Simulation summary

OFR2 run on Zn₃Se₂Te (#22) finished: volume = 24.0 Å³/atom
r²SCAN+rVV10 run on Mg₂PdSn₂ (#141) (remark: doubtful: it includes the strain energy of another functional's geometry) finished: energy of formation = -0.40 eV/atom
DFT (r2SCAN) run on OsTlO₃ (#148), (112̄0)-oriented surface, 10.9 Å thick (remark: doubtful: the gap is so narrow that the bands may be crossed or inverted) finished: calculated smallest direct gap = 0.075 eV
HISS run on Y₃CuGeS₇ (#173), P atom occupying a S lattice site (PS) (site 3 of 3), 1 in every 14 substituted finished: calculated widest gap near the Fermi level = 1.426 eV, calculated gap between filled and empty levels = 1.131 eV, net spin moment of the cell = 1 μB, largest spin moment on one atom = 0.333 μB; vs experiment: undoped Y3CuGeS7 (hexagonal, P63): band gap 2.12 eV (approximate)
BEEF-vdW run on Ta₂Ru₃Al (#123) finished: density of states within about 0.2 eV of the Fermi level = 0.798 states/eV per atom
hybrid DFT (HSE06) run on Ba2NbN3 (C2/c), neutral N vacancy (site 2 of 4), 24-atom cell finished: calculated gap between filled and empty levels = 0.000 eV
DFT (LDA) run on CdHgS₂ (#160) (remark: doubtful: it includes the strain energy of another functional's geometry) finished: energy of formation = -0.44 eV/atom
DFT (r2SCAN) run on zircon-type TbVO₄ finished: volume = 13.5 Å³/atom; vs experiment: volume 13.44 Å³/atom (diffraction)
hybrid DFT (HSE06) run on hexagonal WSi₂, Y atom occupying a W lattice site (YW), 1 in every 9 substituted finished: calculated gap between filled and empty levels = 0.000 eV
DFT (r2SCAN) run on Pd₅Ag₂Te (#107), I atom occupying a Te lattice site (ITe), 1 in every 4 substituted finished: lattice constant a = 6.702 Å, lattice constant c = 5.931 Å, mean distance from the doped site to its 9 nearest neighbours = 2.875 Å, change in volume per atom = 0.490 %
DFT (r2SCAN) run on K₂CdSnS₄ (#121) finished: hole mass (harmonic mean over directions) = 1.146 m_e
DFT (r2SCAN) run on WPt₂Ge₃ (#26) finished: energy of formation = -0.27 eV/atom
DFT-PBEsol run on CrIrAl₂ (#225), (110)-oriented surface, 4.2 Å thick finished: mean distance to the nearest neighbour = 2.583 Å, distance between the film's outermost nuclei = 2.415 Å, shortest distance between two atoms = 2.555 Å
hybrid DFT (HSE06) run on cubic In₂Ge₂O₇ finished: energy of formation = -1.72 eV/atom
r²SCAN+D3(BJ) run on In₃GaSe₄ (#8), Pb atom occupying an In lattice site (PbIn) (site 3 of 3), 1 in every 12 substituted finished: substitution energy = 1.44 eV
HSE06+D3 run on SnCdSe2 (R3m) finished: calculated band gap = 0.92 eV
hybrid DFT (HSE06) run on paramontroseite VO2 (Pnma), (100) surface, 4.6 Å film finished: net moment = 0.33 μB/atom
hybrid DFT (HSE06) run on Hf5N4 (I4/m), (100) surface, 3.5 Å film finished: density of states within about 0.2 eV of the Fermi level = 0.398 states/eV per atom
DFT-PBEsol run on CsCrTe2 (R3m), neutral Te vacancy (site 1 of 2), 28-atom cell finished: net spin moment of the cell = 23 μB, largest spin moment on one atom = 3.465 μB
DFT-PBEsol run on Cs₂PtF₄Cl₂ (#139) finished: energy of formation = -1.89 eV/atom
HISS run on La₂Rh₂Pd (#127), (100)-oriented surface, 7.4 Å thick (remark: doubtful: it includes the strain energy of another functional's geometry) finished: surface energy = 1.14 J/m2
DFT (r2SCAN) run on K2TiRuO6 (Fm-3m), neutral Ru-on-Ti antisite, 40-atom cell, from the pure elements finished: defect formation energy = 6.53 eV
DFT-PBEsol run on SrMgAgSn2 (I-4m2), (100) surface, 13.8 Å film finished: density of states within about 0.2 eV of the Fermi level = 0.273 states/eV per atom
DFT (LDA) run on YAlGeO₅ (#55) (remark: doubtful: it includes the strain energy of another functional's geometry) finished: energy of formation = -3.13 eV/atom
DFT (r2SCAN) run on La₄Ni₃Pb₄ (#146) finished: lattice constant a = 9.849 Å, lattice constant c = 10.41 Å
DFT (r2SCAN) run on Cd4ZnSTe4 (R3m), (11-20) surface, 8.9 Å film finished: surface energy = 0.24 J/m2
DFT (r2SCAN) run on Ti8Mn2Co3Rh3 (I4/mmm) (remark: doubtful: it includes the strain energy of another functional's geometry) finished: energy of formation = -0.51 eV/atom
BEEF-vdW run on Au₃SbBi₂ (#63), (100)-oriented surface, 20.4 Å thick (remark: doubtful: it includes the strain energy of another functional's geometry) finished: surface energy = 0.53 J/m2
GAM run on In₂Sn₅ (#71), (100)-oriented surface, 8.4 Å thick finished: work function = 3.90 eV
DFT-PBEsol run on Y2CuGa (Fm-3m) finished: bulk modulus = 75 GPa
MS2 run on MgCdZn₃Te₅ (#44) finished: mean electron mass = 0.12 m_e
BEEF-vdW run on ZrFeCo₂ (#12), neutral Co antisite on the Fe site (CoFe) (site 1 of 2), supercell size: 36 atoms finished: density of states within about 0.4 eV of the Fermi level = 1.137 states/eV per atom, spin polarisation near the Fermi level = -43.67 %, net spin moment of the cell = 34.12 μB, largest spin moment on one atom = 2.359 μB